Simulation summary

| crystal | space group | functional | cell volume per atom [A^3/atom] | measured |
|---|---|---|---|---|
| YTaSb2O7 | C2221 | DFT-r2SCAN | 14.0 | - |
| Cu2MgGeSe4 | I-4 | DFT-r2SCAN | 22.6 | - |
| NaMg2AlO4 | Pmn2_1 | DFT-HSE06 | 12.0 | - |
| Lu2Al2C3 | R-3m | DFT-r2SCAN | 13.1 | - |
| SbO(AsO4) | P4_12_12 | DFT-r2SCAN | 14.5 | SbO(AsO4) (P212121): volume = 14.04 Å³/atom (diffraction) |
| Ba10Ge2O11 | R-3m | r2SCAN+rVV10 | 20.8 | - |
| Ca3Al2Hf2SiO12 | I41/acd | DFT-HSE06 | 12.0 | - |
| CdSc2Se4 | Fd-3m | DFT-r2SCAN | 25.6 | - |